DFT results

Compound & Symmetry & System & Method & Remark & Result & experimental value \\
\hline
orthorhombic Nb₂W₃ & Fmmm, #69 & - & GGA-PBE & without LO-TO splitting & ω_max(Γ) 224 cm-1 & - \\
MoSSe & P63mc & neutral Mo vacancy, 24-atom cell & optB88-vdW & doubtful: the moment doesn't fit the electron count, so bands are partly filled on this k-mesh & total spin moment ms of the cell 1.147 Bohr magnetons; largest local magnetic moment (spin contribution) 0.169 Bohr magnetons & - \\
monoclinic Pt₃NiSi₄ & P2₁/m, #11 & - & BLYP & - & density of states within about 0.4 eV of the Fermi energy 0.272 states/eV per atom & - \\
cubic NiCu₂(111) surface & Fm3̄m, #225 & 12.7 Å thick layer & WC & - & theoretical E_gap 0.00 eV & - \\
InGaTe2 & I222 & - & GGA-PBE & - & volume 31.2 Å³/atom & - \\
orthorhombic ordered PdGe₀.₅Si₀.₅(100) surface & Pmn2₁, #31 & 3.5 Å thick layer & GGA-PBEsol & - & surface formation energy 1.36 J/m² & - \\
alpha-Sn & Fd3̄m, #227 & - & GGA-PBEsol & - & polycrystalline Poisson's ratio ν (Hill average) 0.281; aggregate compressional wave velocity VP 3.545 km s⁻¹; isotropic aggregate VS 1.957 km s⁻¹; ΘD (elastic) 198.4 K & Debye temperature 210 K (gray); Sn (I41/amd): Poisson's ratio 0.36, longitudinal speed of sound 3320 m/s (298 K, rolled), transverse speed of sound 1670 m/s, or 1.67 km/s (298 K, rolled) \\
TaNbWSe₄S₂ & - & neutral selenium vacancy defect (site 2 of 4) in a sheet, 27-atom supercell & GGA-PBE & - & electron work function 5.22 eV & - \\
trigonal PbSi₂(112̄0) surface & P3m1, #156 & 6.3 Å thick layer & PET-OMat-S (machine-learned potential) & - & surface formation energy 0.52 J/m² & - \\
Ba2AgSb & Fm-3m & (110) surface, 11.8 Å film & PBE+D3(BJ) & - & electron affinity 2.14 eV & - \\
cubic Au(001) surface & Fm3̄m, #225 & 10.3 Å thick layer & rSCAN & - & theoretical E_gap 0.00 eV & bulk Au (Fm-3m): band gap 0 eV (a metal, no gap) \\
rhombohedral CoPtSi₄ & R3̄m, #166 & neutral native platinum interstitial, 24-atom supercell & GGA-PBE & - & density of states within about 0.4 eV of the Fermi energy 0.222 states/eV per atom & - \\
orthorhombic ordered Mg₀.₅Cd₀.₅ & Amm2, #38 & - & GGA-PBEsol & - & density of states within about 0.4 eV of the Fermi energy 0.273 states/eV per atom; isotropically averaged Drude plasma energy 5.432 eV; directionally averaged resistivity–mean free path product 15.42 10⁻¹⁶ Ω m² & - \\
hexagonal LiZn₃ & P6₃/mmc, #194 & - & r²SCAN & - & formation energy -0.17 eV atom⁻¹ & - \\
L10 TiAl & - & - & r²SCAN & - & a 2.816 Å; lattice parameter c 4.055 Å & TiAl (tetragonal P4/mmm): a = 2.826, c = 4.074 Å (phase in multiphase Dy-doped Ti-Al alloy, XRD Rietveld refinement) \\
Ba₂SnO₄ & - & thin film exposing the (001) face, t ≈ 13 Å, outermost Ba atoms replaced with Pb & HSE & - & theoretical E_gap 3.54 eV & - \\